Simulation summary

revPBE predicts that α-diplatinum silicide has a volume per atom of 16.1 Å³ per atom. Experiment gives it a volume of 15.49 Å³/atom (diffraction).
PBEsol gives Cs2Pb2Cl3IBr2 (Pmm2) a volume per atom of 39.3 Å³ per atom.
SevenNet-0 (machine-learned potential) gives rock-salt magnesium selenide a volume per atom of 20.9 Å³ per atom.
PBEsol gives Y3InP4 (Pm-3m) a volume per atom of 21.9 Å³ per atom.
SevenNet-l3i5 (machine-learned potential) gives monoclinic Hf2ZrScSi2Ge2 (Pm) a volume per atom of 18.2 Å³ per atom.
PET-OMAD-S (machine-learned potential) gives tetragonal KNa3In4Te8 (potassium sodium indium telluride) (P422) a volume per atom of 30.8 Å³ per atom.
r2SCAN predicts that Ca5ZnO6 (P2/m) has a volume per atom of 13.2 Å³ per atom.
r2SCAN predicts that cubic Mn3AlC (manganese aluminum carbide) (Pm-3m) (remark: doubtful) has a volume per atom of 12.4 Å³ per atom.
MACE-MPA-0+D3(BJ) (machine-learned potential) gives rhombohedral MoSeTe (R3m) a volume per atom of 22.1 Å³ per atom.
PET-OMat-S+D3(BJ) (machine-learned potential) gives monoclinic Mo2WSe3Te3 (Cm) a volume per atom of 21.8 Å³ per atom.
LDA+U gives cubic barium zirconate a volume per atom of 14.3 Å³ per atom. As measured, BaZrO3 (Pm-3m) has a volume of 14.73 Å³/atom (diffraction).
PBE gives orthorhombic Lu-Pt-In-Sn compound Lu3Pt3InSn2 (Amm2) a volume per atom of 21.3 Å³ per atom.